Computed values

According to MS-PBEl, hexagonal LaCu$_{2}$Al$_{3}$ (space group P6/mmm, #191) has a DOS near E$_{F}$ (about ±0.2 eV) of 0.297 states/eV per atom.

According to PBEsol, monoclinic Sc$_{3}$PS$_{2}$ (space group C2/m, #12) has a DOS near E$_{F}$ (about ±0.4 eV) of 0.424 states/eV per atom and a largest normal-mode wavenumber at the simulation cell's Brillouin-zone center of 354.3 cm⁻¹.

According to r2SCAN, cubic IrNiCuAl (space group F-43m, #216) has a density ρ of 11.48 g cm⁻³, an average nearest-neighbour interatomic distance of 2.522 Å, a unit-cell edge length a of 5.824 Å and a ⟨d$_{NN}$⟩ (Ni site, 8-fold coordination) of 2.522 Å.

At the r2SCAN level, TiTa5 (space group C2/m) shows a mean first-shell distance at the Ta site of 2.955 Å.

At the rev-vdW-DF2 level, trigonal LaScNi$_{2}$Sn$_{2}$ (space group P-3m1, #164) (at 3 GPa) shows a V/N of 20.1 Å³ per atom.

At the LDA level, ZnSe (+1.5% uniaxial strain along [001]) shows a V/N of 21.8 Å³ per atom. In the lab, unstrained ZnSe (F-43m) shows a volume of 22.55 Å³/atom (diffraction).

According to SCAN, orthorhombic PbSnSeTe (space group Pmm2, #25) has a ΔH$_{f}$ of -0.37 eV/atom.

At the PBEsol level, Li2GaScO4 (space group P2/m) shows a ΔH$_{f}$ of -2.51 eV/atom.

At the SevenNet-0 (machine-learned potential) level, chalcopyrite-type ZnGeP$_{2}$ (-0.5% biaxial strain in the (110) plane) shows a V/N of 20.4 Å³ per atom. In experiments on unstrained ZnGeP2 (I-42d), the volume is 20.05 Å³/atom (diffraction).

At the HSE06 level, monoclinic Ca$_{2}$ZnCdSi$_{2}$ (space group C2/m, #12) shows a ΔH$_{f}$ of -0.40 eV/atom.

According to PBEsol, tetragonal CaMg$_{2}$H$_{6}$ (space group P4/mmm, #123) (+0.8% biaxial strain in the (110) plane) has a static dielectric constant ε$_{0}$ of 13.2.

At the SOGGA11 level, monoclinic IrPt$_{2}$ (space group C2/m, #12) shows a V/N of 14.9 Å³ per atom.

According to WC, cubic LaNiSb (space group F-43m, #216) has an orientationally averaged effective hole mass (harmonic average) of 0.270 m_0.

At the r2SCAN level, rhombohedral ordered AlAs$_{0.2}$Sb$_{0.8}$ (space group R3m, #160) (at 1 GPa) shows a lowest q = 0 optical phonon frequency ν$_{opt}$ (minus sign if imaginary) of 40.41 cm⁻¹, a mean κ$_{lat}$ (T = 300 K) of 37.24 W/(m K), a κ$_{lat}$ ⊥ c at room temperature of 41.52 W/(m K) and a direction-averaged lattice contribution to the thermal conductivity at room temperature with every element isotopically pure of 38.09 W/(m K).

According to r2SCAN+D3(BJ), tetragonal Na$_{2}$AgAsSe$_{4}$ (space group I-4, #82) has a lowest q = 0 optical phonon frequency ν$_{opt}$ (minus sign if imaginary) of 13.49 cm⁻¹.

According to r2SCAN+D3(BJ)-ATM, tetragonal Cd$_{2}$SiTe$_{4}$ (space group I-42m, #121) has a static dielectric constant ε$_{0}$ of 10.3.

At the SevenNet-l3i5 (machine-learned potential) level, trigonal BaLuO$_{6}$Br (space group P312, #149) (at 6 GPa) shows a V/N of 15.3 Å³ per atom.

At the vdW-DF2 level, tetragonal Si$_{7}$C (space group I-42m, #121) shows a V/N of 18.1 Å³ per atom.

At the r2SCAN level, trigonal InAl$_{2}$PAs$_{2}$ (space group P3m1, #156) (+2% uniaxial strain along [0001]) shows an energy difference ΔE with respect to the unstrained lattice of 3.857 meV per atom and a uniaxial stress (+ tensile, − compressive) of 2.614 GPa.

At the PBEsol level, tetragonal CaMo$_{2}$O$_{4}$ (space group I4$_{1}$/amd, #141) (+1.2% uniaxial strain along [100]) (remark: without LO-TO splitting) shows a maximum zone-center phonon frequency (no LO-TO splitting) of 584 cm⁻¹.

At the MACE-MPA-0 (machine-learned potential) level, orthorhombic Y$_{2}$Ir$_{2}$Cu (space group Immm, #71) (-4.5% uniaxial strain along [010]) shows an energy difference ΔE with respect to the unstrained lattice of 12.18 meV per atom and a uniaxial stress (+ tensile, − compressive) of -4.557 GPa.

According to GFN1-xTB (tight binding), trigonal In$_{2}$Ga$_{2}$As$_{3}$Sb (space group P3m1, #156) has a V/N of 26.6 Å³ per atom.

According to HSE06, rhombohedral Ga$_{3}$AlPAs$_{3}$ (space group R3m, #160) (+2.4% biaxial strain in the (11-20) plane) has a V/N of 23.1 Å³ per atom.

At the r2SCAN level, hexagonal LaYO$_{3}$ (space group P-6m2, #187) shows a lowest q = 0 optical phonon frequency ν$_{opt}$ (minus sign if imaginary) of 93.19 cm⁻¹, a mean κ$_{lat}$ (T = 300 K) of 12.15 W/(m K), a κ$_{lat}$ ⊥ c at room temperature of 9.965 W/(m K), a lattice thermal conductivity in the c direction at room temperature of 16.52 W/(m K) and a direction-averaged lattice contribution to the thermal conductivity at room temperature with every element isotopically pure of 12.15 W/(m K).